An atomically thin sheet of ZnSnSe₂ in R3m (2 layers thick) was studied in DFT-LDA, where its computed band gap equals 0.37 eV. SnHfSi₂O₈ in I-4m2 was studied in DFT (PBEsol), where its density equals 6.213 g/cm³, its mean distance to the nearest neighbour equals 1.713 Å, its lattice constant a equals 6.541 Å, its lattice constant c equals 6.014 Å, its mean distance from Hf to its 8 nearest neighbours equals 2.167 Å and its mean distance from Sn to its 8 nearest neighbours equals 2.190 Å. Within EAM (force field), Ni₂CoMg₆ in P2 (remark: doubtful: it relaxed to a cell whose proportions differ from the given one's by over 8%) is found to have a volume of 19.2 Å³/atom. The neutral point defect W(Se) (next to 3 W) in MoWSe₂Te₂ in P3m1 (pure-element reservoirs, 24-atom supercell) was studied in DFT (PBE) (remark: doubtful: it includes the strain energy of another functional's geometry), where its formation energy equals 5.11 eV. Within GLLB-SC, stishovite (silicon dioxide) is found to have a computed band gap of 8.62 eV. In experiments on it, the optical gap is 8.75 eV (single crystal, 290 K, optical absorption threshold). The (010) surface of Ga3Sb2P in Imm2 (12.5 Å film) was studied in r2SCAN meta-GGA, where its computed smallest direct gap equals 0.720 eV. A (001)-oriented surface of MoTaO₄ in P2₁/c (t_film = 9.9 Å) was studied in r2SCAN meta-GGA (remark: doubtful: the cells may differ in a second way, such as a distortion that only some of them made, so their differences needn't come from the stated change), where its computed smallest direct gap equals 0.334 eV. Within DFT (PBE), Ti₂ZrN₃ in Immm is found to have a lowest optical phonon at the zone centre (negative if imaginary) of 180.9 cm⁻¹. Within DFT (PBEsol), Be₆P₂BiAs in Fmm2 is found to have a volume of 14.9 Å³/atom. Within DFT-LDA, Ga₃AlCo₄ in Im-3m is found to have a formation energy of -0.48 eV/atom. TaSiAs in P4/nmm (with +1% equibiaxial strain applied parallel to (001)) was studied in DFT (PBE), where its density of states within about 0.4 eV of the Fermi level equals 0.247 states/eV per atom. Within rev-vdW-DF2, Sc₂Ge₂Se₅ in P-3m1 is found to have a lattice constant a of 3.915 Å, a lattice constant c of 15.92 Å, a density of 4.951 g/cm³, a mean distance to the nearest neighbour of 2.720 Å and a mean distance from Se to its 3 nearest neighbours of 2.732 Å. Ge₂STe in Cm was studied in MS2, where its computed band gap equals 0.72 eV. Within DFT (PBEsol), the neutral point defect V(Se) in a sheet of GeAsSe (supercell size: 24 atoms) (remark: doubtful) is found to have an electron affinity of 4.37 eV. Within r2SCAN meta-GGA, a (100)-oriented surface of MoTi₅N₆ in C2/m (t_film = 8.9 Å) is found to have a density of states within about 0.2 eV of the Fermi level of 0.476 states/eV per atom. Within DFT (PBEsol), Al substituting for Si in NbSiC2 in R3m (1 in 7) is found to have a density of states within about 0.4 eV of the Fermi level of 0.376 states/eV per atom. AlKGeO₄ in P6₃ was studied in MACE-MPA-0 (machine-learned potential), where its formation energy equals -2.43 eV/atom. The point defect Cl(S) (site 2 of 2) in α-disodium disulfide (8.33% Cl doping) was studied in DFT (PBEsol), where its lattice constant a equals 7.561 Å, its lattice constant c equals 5.286 Å, its mean distance from the doped site to its nearest neighbour equals 2.817 Å and its change in volume per atom equals -0.392 %. Within RPBE, the point defect Fe(Co) in TiCoSb (titanium cobalt antimonide) in R3m (-2% biaxial strain in the (111) plane (indexed on the ordered cell), 25% Fe doping) (remark: doubtful: the moment doesn't fit the electron count, so bands are partly filled on this k-mesh) is found to have a computed widest gap near the Fermi level of 0.620 eV and a computed gap between filled and empty levels of 0.000 eV. Within LAK, a (110)-oriented surface of zinc-blende mercuric telluride (t_film = 14.1 Å) is found to have an ionization energy of 5.02 eV. Measurements on HgTe (F-43m) find an ionisation energy of 5.5 eV (photoelectric threshold). Within revPBE, a (0001)-oriented surface of W₄Ti in R-3m (t_film = 13.8 Å) is found to have a work function of 3.47 eV. Within r2SCAN meta-GGA, a (11-20)-oriented surface of WSiC₂ in R3m (t_film = 7.8 Å) is found to have a density of states within about 0.2 eV of the Fermi level of 0.380 states/eV per atom. Within rVV10, W4MoS10 in Cm is found to have a computed widest gap near the Fermi level of 0.920 eV and a computed gap between filled and empty levels of 0.920 eV. Within DFT (PBE), a neutral Ni-on-Ti antisite in NiTi2 in Fm-3m (24-atom cell) is found to have a mean outward shift of the defect site's first shell of neighbours of 0.116 Å and a largest shift of a host atom of 0.225 Å.